| formula | symmetry | system | lab value | method | volume per atom [A^3/atom] |
|---|---|---|---|---|---|
| Mo3ReS4Se4 | P3m1 | at 1 GPa | - | PBE+D3(BJ) | 18 |
| CO4Si | C2221, No. 20 | - | - | LDA | 10 |
| Hf3ZrO8 | P-42m | -2% uniaxial strain along [001] | - | LDA | 10 |
| ScAlO3 | R3c | - | ScAlO3 (Pnma): volume 9.30 Å³/atom (293 K, diffraction) | SevenNet-l3i5 (machine-learned potential) | 10 |
| LaBiAl2O6 | I-42m | +0.75% uniaxial strain along [100] | - | PBEsol | 11 |
| 14H-carborundum | - | ε_[11-20] = +0.8%, uniaxial | unstrained SiC (P3m1): volume 10.35 Å³/atom (diffraction) | PBEsol | 10 |
| AsIn3P2 | P63mc, No. 186 | - | - | MACE-MPA-0+D3(BJ) (machine-learned potential) | 27 |
| NiRuSi2Zr | I-4m2, No. 119 | - | - | PBE | 15 |
| BaHf2O6Pb | P4/mmm, No. 123 | (001)-plane biaxial strain: -1.5% | - | PBEsol | 14 |
| AgF2H2Lu | R3m, No. 160 | - | - | PBE+D3(BJ) | 14 |
| Ag3Zn | Pm-3m, No. 221 | - | - | SevenNet-l3i5 (machine-learned potential) | 17 |
| MoN6W5 | P-6m2, No. 187 | at 5 gigapascals | - | LDA | 10 |
| TaNb3P4 | Cc | Cc order with 38% unlike pairs | - | PBE | 16 |
| Sc3NO3 | R-3m | - | - | MACE-MPA-0 (machine-learned potential) | 13 |
| Ge2Si2Ti3Zr | Pm, No. 6 | (010)-plane biaxial strain: +1.6% | - | PBE | 17 |
| MnFe3 | C2/m | +1.5% uniaxial strain along [001] | - | PET-OMat-S (machine-learned potential) | 11 |
| ordered Ta0.5Nb0.5P | Imm2, No. 44 | (010)-plane biaxial strain: -2% | - | PET-MAD-S 1.6 (machine-learned potential) | 15 |
| PdSn | Pnma, No. 62 | (100)-plane biaxial strain: +2% | unstrained PdSn (Pnma): volume 18.74 Å³/atom (diffraction) | r2SCAN | 20 |
| MoP2 (molybdenum diphosphide) | C2/m, No. 12 | - | - | LDA | 14 |
| Ge3PdPt3Si | Pm, No. 6 | - | - | r2SCAN | 16 |
| LiFeP2O7 (lithium iron(III) diphosphate) | P21, No. 4 | (001)-plane biaxial strain: -1.5% | unstrained LiFeP2O7 (P21): volume 11.60 Å³/atom (diffraction) | CHGNet 0.3.0 (machine-learned potential) | 12 |
| ordered Hf0.25Ti0.75O2 | P-4m2, No. 115 | - | - | PBE | 12 |
| LiO6Pb2Re | Fm-3m, No. 225 | - | - | PBEsol | 12 |
| wurtzite CdSe | P63mc | started as wurtzite | volume 28.05 Å³/atom (diffraction) | PBEsol | 28 |